| Crystal | Symmetry | Functional | Result | experiment |
|---|---|---|---|---|
| V2O5 | Cc | r2SCAN+rVV10 | average volume per atom 12.8 Å^3/atom | V2O5 (Pmmn): volume 12.91 Å³/atom (diffraction) |
| rhombohedral CaMgP<sub>2</sub>Se<sub>6</sub> | #146 | HSE06+D3 | computed minimum direct band gap 3.08 eV; crystallographic density D<sub>x</sub> 4.17 g/cm^3 | - |
| BaDy2NiO5 | Immm | a test of r2SCAN+U's magnetic order (no splitting calculated) | HSE06-calculated average altermagnetic (AM) splitting of opposite-spin bands 0.000 eV | - |
| monoclinic SbI<sub>3</sub>Cl<sub>6</sub> | #12 | HSEsol | magnetic moment 0.00 μB per atom | - |